Computed values

WMoO4 (space group P-6m2) by LDA (remark: doubtful: it includes the strain energy of another functional's geometry) → heat of formation -2.27 eV/atom
AlB3P4 (space group P-43m) by SevenNet-l3i5 (machine-learned potential) → transverse elastic wave velocity in the polycrystal 5.386 km/s, Debye temperature from elastic wave velocities 763.1 K
NaFeAs (space group P4/nmm), (100) surface, 3.9 Å film by PBEsol (remark: doubtful) → mean NN distance 2.418 Å, film thickness (nucleus to nucleus) 2.616 Å, shortest interatomic distance 2.227 Å
SnSSe, Cl_S defect in a sheet, with 8.33% chlorine by PBEsol (remark: doubtful: the k-mesh, or the interpolation on it, may be too coarse) → vacuum work function 5.41 eV
Al₂Se₃ (010) surface (space group Cc), 13.4 Å thick film by PBE0@PBE → calculated band gap E_g 3.60 eV [measured: bulk Al2Se3 (α, monoclinic, Cc): band gap = 3.1 eV]
BiSb₃Se₂Te₄ (space group Cm), neutral Sb_Te defect (site 1 of 4), pure-element reservoirs, 30-atom supercell by PBE+D3(BJ) → E_form 0.91 eV
NbTi₃Si₂Ge₂ (space group Pm), Cu_Si defect (site 1 of 2), on 1 of 8 sublattice sites by PBE → DOS near E_F (about ±0.4 eV) 0.627 states/eV per atom
Al₂Cu (space group P3̄m1), neutral Hᵢ defect, 27-atom supercell under +2% (0001) biaxial strain ({111} of the parent cubic lattice) by SCAN → DOS near E_F (about ±0.4 eV) 0.261 states/eV per atom
HfReSi (space group P31m), neutral Si vacancy (9-fold site), 27-atom cell by r2SCAN → mean outward relaxation of the nearest neighbours around the defect -0.003 Å, maximum host-atom displacement 0.047 Å
BiSbSeTe₂, neutral Te_Se defect in a sheet, 35-atom supercell by HSE06 → calculated widest band gap in the vicinity of the Fermi level 1.197 eV, calculated HOMO-LUMO gap 1.197 eV
HfZrO₄, thin film exposing the (010) face, ~10 Å thick, indexed on the ordered crystal's axes by rev-vdW-DF2 → E_vac − E_CBM 4.00 eV
galena (PbS), (001) surface, 11.9 Å thick film by PBE → E_vac − E_CBM 3.03 eV [measured: PbS (Fm-3m): electron affinity = 4.6 eV (300 K)]
NaCl-type LiI (001) surface, 11.8 Å thick film by RPBE (remark: doubtful: it includes the strain energy of another functional's geometry) → surface energy σ 0.02 J/m²
Ba₃Al₃SiGe₂ (space group R32), Zn_Si defect, on 1 of 4 sublattice sites by PBE → DOS near E_F (about ±0.4 eV) 0.526 states/eV per atom
GaAl4As5 (space group R3m) by PBE → heat of formation -0.46 eV/atom
Bi2SeSI2 (space group Pmc21) by PBEsol (remark: doubtful: the cell and its end members may not have kept one structure) → mixing enthalpy with respect to Pnma BiSI and Pnma BiSeI 3.345 meV atom⁻¹
beta-ZrNCl by PBE+D3(BJ) → calculated band gap E_g 1.76 eV [measured: band gap = 2.5 eV]
BaCa2PAs (space group P4mm), S substituting for P, 1 in 6 by PBE (remark: doubtful) → energy of substitution -0.94 eV
Ba₃CdTa₂O₉ (space group P3̄m1) by PBE → calculated widest band gap in the vicinity of the Fermi level 3.497 eV, calculated HOMO-LUMO gap 3.497 eV
La, thin film exposing the (0001) face, ≈9-Å-thick layer by r2SCAN → DOS near E_F (about ±0.2 eV) 1.940 states/eV per atom
ZnWO₄ (space group C2/c), nanosheet, thickness 1 layer by PBE+D3(BJ) → VBM depth below vacuum 7.62 eV
Ca₂SnGe (space group Amm2), In_Sn defect, with 25% indium by r2SCAN → DOS near E_F (about ±0.4 eV) 0.329 states/eV per atom
InGaP₂ (112̄0) surface (space group P3m1), 6.1 Å thick film by AM05 → VBM depth below vacuum 5.35 eV
WC-type NbN (112̄0) surface (space group P6̄m2), 8.8 Å thick film by PBE → vacuum work function 4.03 eV [measured: NbN (phase not stated): work function = 3.92 eV]